Calculated properties

* TaRhB (Pnma, no. 62): GGA-PBE magnetic moment 0.00 μB/atom
* EuRu2P2 (I4/mmm): r2SCAN+rVV10 largest atomic moment 6.76 μB, magnetisation 0.95 T, size of the spin polarisation at Fermi level 35 %, lead of parallel spins over the best other order 10 meV per magnetic atom
* NH4NiBr3 (I4/mcm, no. 140): r²SCAN calculated band gap 1.22 eV
* Si4BiAs3 (P-3m1, no. 164): HSE calculated band gap 0.73 eV
* MgVO2 (R-3m, no. 166): r²SCAN magnetic moment 0.00 μB/atom
* Ba2RuO3(BO3) (P6_3mc, no. 186): r²SCAN largest atomic moment 1.28 μB, magnetisation 0.00 T, lead of parallel spins over the best other order -23 meV per magnetic atom
* Cu4MnSe4 (P-43m, no. 215): r²SCAN formation energy -0.34 eV/atom
* boron thiophosphate (I222, no. 23): HSE calculated least direct gap 4.00 eV, density 1.66 g/cm³, energy above competing phases -47 meV/atom [measured: BPS4 (alloy, Ibam): band gap = 3.3 eV (UV-vis-NIR spectroscopy); BPS4 (α, orthorhombic, I222): density = 1.98 g/cm³ (experimental, not X-ray)]